First-principles data

According to DFT (r2SCAN), CoNiCu6 (space group #123) has a cell volume per atom of 11 Å^3/atom.
At the DFT (PBEsol) level, LaFeO3 (space group Imma) (+1.6% biaxial strain in the (001) plane) (remark: doubtful) shows a cell volume per atom of 11 Å^3/atom. Experiment gives unstrained LaFeO3 (Pnma) a volume of 12.10 Å³/atom (50 K, diffraction).
At the DFT (PBEsol) level, Cs4RbCuSb2 (space group #166) (+1% uniaxial strain along [1-100]) shows a cell volume per atom of 42 Å^3/atom.
According to DFT (PBEsol), Ta4P5 (space group #87) has a cell volume per atom of 16 Å^3/atom.